SevenNet-l3i5 (machine-learned potential) gives CoFe<sub>3</sub>Ni<sub>5</sub>Pt<sub>3</sub> [Pmm2, orthorhombic] (remark: without LO-TO splitting) a highest-frequency Γ mode without LO–TO splitting of 268 cm⁻¹.

GFN1-xTB (tight binding) gives hexagonal indium mononitride (+1.5% biaxial strain in the (0001) plane) (remark: without LO-TO splitting) a highest-frequency Γ mode without LO–TO splitting of 423 cm⁻¹. As measured, InN (F-43m) has a highest zone-centre phonon of 457 cm⁻¹ (film, Raman scattering).

GFN1-xTB (tight binding) gives AlAsInP [R3m, rhombohedral] (-2% biaxial strain in the (0001) plane) (remark: without LO-TO splitting) a highest-frequency Γ mode without LO–TO splitting of 415 cm⁻¹.

PBE gives hexagonal tungsten monocarbide (-1.5% biaxial strain in the (0001) plane) (remark: without LO-TO splitting) a highest-frequency Γ mode without LO–TO splitting of 621 cm⁻¹.

PBEsol predicts that AlCoNbRu [P4mm, tetragonal] (-0.8% biaxial strain in the (001) plane) (remark: without LO-TO splitting) has a highest-frequency Γ mode without LO–TO splitting of 378 cm⁻¹.

PBE gives zircon-type lutetium vanadate [I4<sub>1</sub>/amd, tetragonal] (+3% uniaxial strain along [001]) (remark: without LO-TO splitting) a highest-frequency Γ mode without LO–TO splitting of 875 cm⁻¹. As measured, unstrained LuVO4 (I41/amd) has a highest zone-centre phonon of 899 cm⁻¹ (Raman).

PBEsol predicts that half-Heusler NiSbTi (on the lattice of NiMnSb) (remark: without LO-TO splitting) has a highest-frequency Γ mode without LO–TO splitting of 241 cm⁻¹.

LDA gives lanthanum hexaboride (LaB<sub>6</sub>) [Pm-3m, cubic] (remark: without LO-TO splitting) a highest-frequency Γ mode without LO–TO splitting of 1292 cm⁻¹. As measured, it has a highest zone-centre phonon of 1242 cm⁻¹ (A1g mode, Raman).